Calculated properties

Calculations on WMo3Se8 (P-6m2, hexagonal) (uniaxial strain ε = -0.75% along [11-20]) with r2SCAN+rVV10 yield a V/N of 20.6 Å3/atom.
With BEEF-vdW, we obtain for TiTaCSe2 (P3m1, trigonal) a computed band gap E_g of 0.00 eV.
With MACE-MPA-0 (machine-learned potential), we obtain for PbB2GeO6 (R-3, rhombohedral) (remark: without LO-TO splitting) a top zone-centre optical mode of 1163 cm^-1.
Calculations on NiAuCu2Sn8 (I4/mmm, tetragonal) with SevenNet-l3i5 (machine-learned potential) (remark: without LO-TO splitting) yield a top zone-centre optical mode of 122 cm^-1.
With HSE06+D3(BJ), we obtain for Hf2TiTe6 (P-3m1) a second-order elastic constant C33 of 70.78 GPa, a second-order elastic constant C44 of 30.93 GPa and a VRH Poisson's ratio of 0.172.
With r²SCAN, we obtain for Cd4Mg2STe5 (P3m1, trigonal) an a-axis lattice constant of 4.524 angstrom, a lattice parameter c of 22.27 angstrom, a crystallographic density D_x of 4.916 g/cm3 and a mean nearest-neighbour distance of 2.748 angstrom.
With r²SCAN, we obtain for MoVN (P3m1, trigonal) a ρ_0λ within the basal plane of 7.150 10⁻¹⁶ Ω m² and a (ρλ)_c of 5.595 10⁻¹⁶ Ω m².
Calculations on ScAgZnSn (Pmmm, orthorhombic) with LAK yield an average DOS within approximately ±0.2 eV of the Fermi level of 0.451 states/eV per atom and an average band velocity magnitude at E_F of 6.526 10⁵ m/s.
Calculations on Zn4NiAu (P4/mmm, tetragonal) with r2SCAN-L yield an average DOS within approximately ±0.2 eV of the Fermi level of 0.302 states/eV per atom.
As measured, SrZnO2 (Pnma) has a volume of 13.90 Å³/atom (diffraction). With rigid-ion Morse (force field), we obtain for SrZnO2 (P3121, trigonal) a V/N of 15.5 Å3/atom.
With r²SCAN, we obtain for CuPtSb (F-43m, cubic) a formation energy of -0.25 eV/atom.
Calculations on LiAlI4 (I-4, tetragonal) with HSE06 yield a V/N of 43.5 Å3/atom.
With PBEsol, we obtain for Mo8SiGe3 (P422, tetragonal) a polycrystalline longitudinal elastic wave velocity v_l of 6.210 km s⁻¹, a transverse sound velocity v_t of the polycrystalline aggregate of 3.140 km s⁻¹ and a Debye temperature from elastic wave velocities of 426.5 K.
With LDA, we obtain for ZnSe (P42/mnm, tetragonal) a total energy per atom referenced to the zinc-blende (B3) structure of 60.51 meV atom⁻¹.
With r²SCAN, we obtain for Cu2CdSnSeSTe2 (Cm, monoclinic) (remark: without LO-TO splitting) a top zone-centre optical mode of 290 cm^-1.
With BLYP, we obtain for AgTlGeF6 (P312, trigonal) a formation energy of -2.11 eV/atom.
With PET-OMat-S (machine-learned potential), we obtain for Y2Ga2Se (R-3m) (remark: without LO-TO splitting) a top zone-centre optical mode of 255 cm^-1.
Calculations on TiSn2Se6 (C2/m) (-2.4% uniaxial strain along [010]) with r2SCAN+D3(BJ) (remark: without LO-TO splitting) yield a top zone-centre optical mode of 277 cm^-1.
Calculations on FeIrSi2 (P4/mmm, tetragonal) with PBEsol+DMFT yield a computed band gap E_g of 0.00 eV.
With PET-OMat-S (machine-learned potential), we obtain for Y2Mn4SnSi3 (Amm2) a wavenumber of the lowest-lying optical phonon at the Brillouin zone centre (negative if imaginary) of 100.2 cm^-1.
With HSE06+D3(BJ), we obtain for HfTa2Pt2S10 (C2/m, monoclinic) (under biaxial strain of +1.5% in the (100) plane) a V/N of 19.2 Å3/atom.
With vdW-DF-cx, we obtain for L11 PdAg (R-3m, rhombohedral) a V/N of 15.5 Å3/atom.
With LDA, we obtain for SrO4I2 (Ccce, orthorhombic) a computed smallest valence-to-conduction band gap at the same k-point of 0.921 eV.
With r²SCAN, we obtain for NiAs-type ScTe (P63/mmc, hexagonal) (uniaxial strain ε = +3% along [11-20]) an average DOS within approximately ±0.2 eV of the Fermi level of 0.792 states/eV per atom.
With vdW-DF-cx, we obtain for dhcp Pd (P63/mmc, hexagonal) an average DOS within approximately ±0.2 eV of the Fermi level of 2.159 states/eV per atom and an average band velocity magnitude at E_F of 2.374 10⁵ m/s.
Calculations on HfTiAl2 (P4/mmm, tetragonal) (applied [001]–[110] shear of +4.5%) with optB88-vdW yield a wavenumber of the lowest-lying optical phonon at the Brillouin zone centre (negative if imaginary) of 192.6 cm^-1.
With HSE06, we obtain for Li5HF4 (R-3m, rhombohedral) (under biaxial strain of +1% in the (0001) plane) a computed smallest valence-to-conduction band gap at the same k-point of 7.039 eV.
Calculations on AgAl2O3Cl (Cm, monoclinic) with HSE06 yield a conduction-band effective mass of 0.41 m₀.
With LDA, we obtain for YNbO4 (C2/m, monoclinic) (remark: doubtful: it includes the strain energy of another functional's geometry) a formation energy of -3.48 eV/atom.
Calculations on Mg2SnSiN4 (I-42m) with r2SCAN+D3(BJ) yield a V/N of 11.9 Å3/atom.
With r²SCAN, we obtain for TaTiSi2As2 (P4mm) (on the lattice of TaVSi2As2) an average DOS within approximately ±0.2 eV of the Fermi level of 0.252 states/eV per atom, an isotropically averaged Drude plasma energy of 3.765 eV, an in-plane Drude plasma frequency of 4.336 eV, an unscreened plasma frequency along c of 2.220 eV, a ⟨ρλ⟩ (orientational average) of 19.79 10⁻¹⁶ Ω m² and a ρ_0λ within the basal plane of 15.06 10⁻¹⁶ Ω m².
With PET-MAD-S 1.6 (machine-learned potential), we obtain for ZnSc2Hf (P4/mmm, tetragonal) a bulk modulus of 69 GPa.